DFT results

RuSe2 (ruthenium diselenide) in No. 205 by r2SCANh -> calculated minimum vertical gap between the valence and conduction bands 1.48 eV
half-Heusler TiPtSn by revPBE -> calculated minimum vertical gap between the valence and conduction bands 1.42 eV
ilmenite nickel titanate by HSEsol (remark: the highest of several in any direction) -> zone-centre longitudinal optic mode frequency 804 cm^-1
eitelite Na2Mg(CO3)2 by optB88-vdW -> bulk elastic modulus 74 GPa [experiment: bulk modulus 68.6 GPa (single crystal, synchrotron single-crystal XRD in a diamond-anvil cell)]
KYbW2O8 in C2/c by DFT-r2SCAN -> unit cell dimension a 10.636 Å, lattice constant b 10.266 Å, cell parameter along the c axis 7.495 Å, lattice parameter β 130.81 deg
C15 SmRh2 by rVV10 (remark: 4f moments left out) -> net magnetic moment μ 0.00 Bohr magnetons per atom [experiment: saturation moment per atom 0.177 μB (cubic Laves)]
C15 ZrZn2 by vdW-DF-cx -> unit cell dimension a 7.302 Å [experiment: a = 7.381 Å (MgCu2 type)]
C40 tantalum disilicide in No. 181 by BEEF-vdW, with its ensemble's spread -> formation energy per atom -0.45 eV/atom [experiment: formation enthalpy -116 kJ/mol (298.15 K)]